First-principles data

Calculations on wurtzite LiBr with DFT-PBEsol (remark: without LO-TO splitting) yield a highest zone-center phonon frequency of 337 cm-1. In the lab, LiBr (Fm-3m) shows a highest zone-centre phonon of 171 cm⁻¹ (film, 295 K, far-infrared transmission minimum). With PET-MAD-S 1.6 (machine-learned potential), we obtain for HfLiGe (I4/mmm) a bulk modulus of 82 GPa. Calculations on CoIrCuAl (I-4m2, No. 119) with DFT-PBEsol yield a volume of 12.4 Å³/atom. Calculations on Rb3PdVO4 (Cmcm, No. 63) with PBE+U yield a net magnetic moment of 0.00 μB/atom. Calculations on MgZn2O3 (P3m1, No. 156) (biaxially strained by -0.75% in the (0001) plane) with DFT (r2SCAN) yield a volume of 11.8 Å³/atom. Calculations on Mg2SnGeO6 (R3, No. 146) (external pressure of 4 GPa) with r2SCAN+D3(BJ) yield a computed smallest direct gap of 4.219 eV. Calculations on CaMnTe2 (C2/m, No. 12) with revPBE yield a largest spin moment on one atom of 4.176 μB and a hole mass (harmonic mean over directions) of 0.397 m_e. Calculations on ZrSnSSe3 (P3m1, No. 156) (+2.4% equibiaxial strain in (0001), other strain components zero) with rev-vdW-DF2 yield a hole mass (harmonic mean over directions) of 0.644 m_e, an energy relative to the unstrained cell of 11.60 meV/atom and a mean in-plane stress, positive in tension of 2.974 GPa. Calculations on NbRuCo2 (Pmm2, No. 25) with PET-OMat-S (machine-learned potential) yield a volume of 13.1 Å³/atom. Calculations on HfTiO4 (P-4m2) with DFT-PBE yield a volume of 10.8 Å³/atom. With GLLB-SC, we obtain for Cd3MgSe3Te (P3m1, No. 156) (+0.5% uniaxial strain parallel to [11-20]) a computed band gap of 1.58 eV. Calculations on LiNbO3-type NiTiO3 (biaxially strained by +1% in the (0001) plane) with PET-OMat-S (machine-learned potential) yield a volume of 10.5 Å³/atom. As measured, unstrained NiTiO3 (R-3) has a volume of 10.11 Å³/atom (diffraction). With DFT-PBEsol, we obtain for orthorhombic Ba2LaCu3O7 a lattice constant a of 3.870 Å, a lattice constant b of 3.916 Å, a lattice constant c of 11.67 Å, a density of 6.726 g/cm³, a mean distance to the nearest neighbour of 2.100 Å and a shortest distance from Cu to its first shell of neighbours of 1.852 Å. In experiments on Ba2LaCu3O7 (Pmmm), a = 3.923, c = 11.782 Å (La-123 structure, X-ray diffraction, on the paper's own axes). Calculations on Na3V6N11 (P4bm, No. 100) (biaxially strained by +3.6% in the (100) plane) with DFT (r2SCAN) yield a hole mass (harmonic mean over directions) of 1.816 m_e, an energy relative to the unstrained cell of 11.55 meV/atom and a mean in-plane stress, positive in tension of 3.773 GPa. With DFT (LDA), we obtain for SiGe3 (Cmcm, No. 63) a formation energy of 0.02 eV/atom. Calculations on NbMo3C2N2 (P3m1, No. 156) with PET-MAD-S 1.6 (machine-learned potential) yield a shear modulus (Hill average) of 166.1 GPa, a Young's modulus (Hill average) of 412.1 GPa, an elastic constant C11 of 451.1 GPa, an elastic constant C12 of 155.8 GPa, an elastic constant C13 of 155.1 GPa and an elastic constant C33 of 559.0 GPa. Calculations on CoNi2Fe (I-4m2) with EAM (force field) (remark: without LO-TO splitting) yield a highest zone-center phonon frequency of 313 cm-1. With LDA+U, we obtain for MgSnO2 (P4mm) a hole mass (harmonic mean over directions) of 1.693 m_e. With DFT-PBE, we obtain for La2Fe2AlB2 (C2/c) a net magnetic moment of 0.00 μB/atom. Calculations on Cs2RbGe3I9 (P-3m1) with DFT-PBE (remark: without LO-TO splitting) yield a highest zone-center phonon frequency of 135 cm-1. Calculations on MoNbSe4 (P-6m2, No. 187) (biaxially strained by -0.8% in the (0001) plane) with DFT (LDA) yield a density of states within about 0.2 eV of the Fermi level of 0.470 states/eV per atom. Calculations on RbCuGaN2 (P-4m2, No. 115) with PET-OMat-S (machine-learned potential) (remark: without LO-TO splitting) yield a highest zone-center phonon frequency of 450 cm-1. With GW (G₀W₀@PBE), we obtain for zincite (ZnO) (+3% equibiaxial strain in (0001), other strain components zero) a computed smallest direct gap of 1.880 eV. In experiments on unstrained ZnO (hexagonal, P63mc), the band gap is 3.3 eV. Calculations on TaIr3O8 (Cmmm, No. 65) with PET-OMat-S (machine-learned potential) yield a volume of 11.3 Å³/atom.